DFT results

Measurements on unstrained MoPt2 (Immm) find a volume of 14.77 Å³/atom (diffraction). According to HSE06, MoPt₂ (Immm) (-1.5% uniaxial strain along [100]) has a V/N of 14.8 A^3/atom.
According to OFR2, LaCO₃F (P-62m) has a V/N of 12.2 A^3/atom.
According to PBEsol, NaCu₃O₂ (P-3m1) has a V/N of 15.3 A^3/atom.
At the r²SCAN level, Ti2Ru3PtAl2 (I-4m2) shows a V/N of 14.0 A^3/atom.
At the SevenNet-l3i5 (machine-learned potential) level, Lu₂Y₂GaN₅ (R-3m) shows a V/N of 13.2 A^3/atom.
According to HISS, YMoGe (P4/nmm) (remark: doubtful) has a V/N of 19.6 A^3/atom.
According to r²SCAN, BaSrPd2Ga2Sn4 (Amm2) has a V/N of 24.8 A^3/atom.
According to r²SCAN, Li₅PTe (P4/mmm) has a V/N of 17.1 A^3/atom.
At the LAK level, MgYPdAg (F-43m) shows a V/N of 21.2 A^3/atom.
At the PET-OMat-S (machine-learned potential) level, NbIn₃ (I4/mmm) shows a V/N of 21.4 A^3/atom.
At the r²SCAN level, PtPd2Al (I4/mcm) shows a V/N of 14.6 A^3/atom.
According to LDA, Ag₂ZnCl₄ (I-4) has a V/N of 22.6 A^3/atom.
In the lab, unstrained CoSn2 (I4/mcm) shows a volume of 18.42 Å³/atom (diffraction). At the SG4 level, CoSn₂ (I4/mcm) (+3% uniaxial strain along [110]) shows a V/N of 18.0 A^3/atom.
At the r2SCAN-L level, SrLaAgSn (F-43m) shows a V/N of 30.4 A^3/atom.
At the PBEsol level, Cd₃SeTe₂ (Pmm2) shows a V/N of 32.1 A^3/atom.
According to r²SCAN, BaLa₂SnO₆ (R3) (-1.5% uniaxial strain along [0001]) has a V/N of 16.8 A^3/atom.
At the PBEsol level, TaRhNi₄ (F-43m) (-0.75% biaxial strain in the (001) plane) shows a V/N of 11.7 A^3/atom.
According to PBEsol, ordered Cs₀.₅Rb₀.₅NaSe (P4mm) has a V/N of 31.6 A^3/atom.
According to r²SCAN, ZrTi₅AgIn (Pmm2) has a V/N of 18.1 A^3/atom.
At the r²SCAN level, ordered Cd₀.₅Hg₀.₂₅Zn₀.₂₅S (Amm2) shows a V/N of 24.0 A^3/atom.
According to vdW-DF2, ZrSe₂ (R3m) has a V/N of 28.5 A^3/atom.
At the GFN1-xTB (tight binding) level, ordered Sn₀.₅Ge₀.₂₅Si₀.₂₅ (P-4m2) (at 8 GPa) shows a V/N of 25.3 A^3/atom.
According to PBEsol, Pb5S4Te (I-4m2) has a V/N of 36.9 A^3/atom.
At the HSE06 level, Na₂AuCoO₄ (Cm) (+1.5% biaxial strain in the (100) plane) shows a V/N of 14.8 A^3/atom.
According to r²SCAN, LaAuSe2 (C2/m) has a V/N of 30.6 A^3/atom.
At the r2SCAN+rVV10 level, LiPd₂Ni₉ (P-3m1) shows a V/N of 11.3 A^3/atom.
At the MS1 level, AgTlSiSe4 (I-4) shows a V/N of 26.9 A^3/atom.
At the PBEsol level, Os2O5 (C2/m) shows a V/N of 12.9 A^3/atom.
According to BEEF-vdW, BaSrGa2Sn2 (P4mm) has a V/N of 32.2 A^3/atom.
At the PET-OMat-S+D3(BJ) (machine-learned potential) level, Li₂YInSeS₃ (Pm) shows a V/N of 19.4 A^3/atom.
According to LDA, Bi2S2BrI (Pmm2) (remark: doubtful: it relaxed to a cell whose proportions differ from the given one's by over 8%) has a V/N of 30.9 A^3/atom.
At the HSE03 level, MgRuSi2O6 (C2/m) shows a V/N of 10.7 A^3/atom.